Crystal & Symmetry & System & Functional & Remark & Result & expt. \\
\hline
NaLiS & P4/nmm, no. 129 & - & r2SCAN & - & energy of formation -1.41 eV/atom & - \\
RbMnF4 & P2_1/c, no. 14 & - & r²SCAN+U & - & bulk modulus 42 GPa & bulk modulus = 49 GPa (powder, 295 K, energy-dispersive X-ray diffraction under pressure) \\
Ag2CdSiS4 & Pmn21 & - & r²SCAN+rVV10 & - & density 4.60 g/cm³; energy above competing phases -7 meV/atom; cohesive energy 3.65 eV/atom & - \\
HfTa2B6 & P6/mmm, no. 191 & - & r2SCAN & - & density 11.96 g/cm³; energy above competing phases 38 meV/atom; cohesive energy 7.42 eV/atom; states at Fermi level 0.24 per eV per atom & - \\
RbIrS2 & R-3m, no. 166 & (0001) facet & r2SCAN & may be polar & surface energy 1.19 J/m2 & - \\
KAg3F6 & Cmmm & - & HSE06 & - & computed band gap 0.00 eV & - \\
SrTiN2 & P4/nmm, no. 129 & - & derived from r²SCAN and from AFQMC on cohesion (with the RPA's size correction) & - & cohesive energy by AFQMC per volume 0.3765 eV/Å³ & - \\
Rb2NaTaSe4 & Fddd, no. 70 & - & r²SCAN+rVV10 & - & energy of formation -1.19 eV/atom & - \\
Mn2V3O8 & P6_3, no. 173 & - & r²SCAN+U & - & volume 11.1 Å³/atom & - \\
Hf2Mo2C3 & C2/m, no. 12 & - & r2SCAN & - & energy of formation -0.63 eV/atom & - \\
TiV3O9 & Cc, no. 9 & - & r²SCAN+U & the magnetic order is undecided & largest atomic moment 0.57 μB; magnetisation 0.06 T; lead of parallel spins over the best other order 1 meV per magnetic atom & - \\
Hf2TiN3 & P6_3/mmc, no. 194 & - & r2SCAN & - & energy of formation -1.79 eV/atom & - \\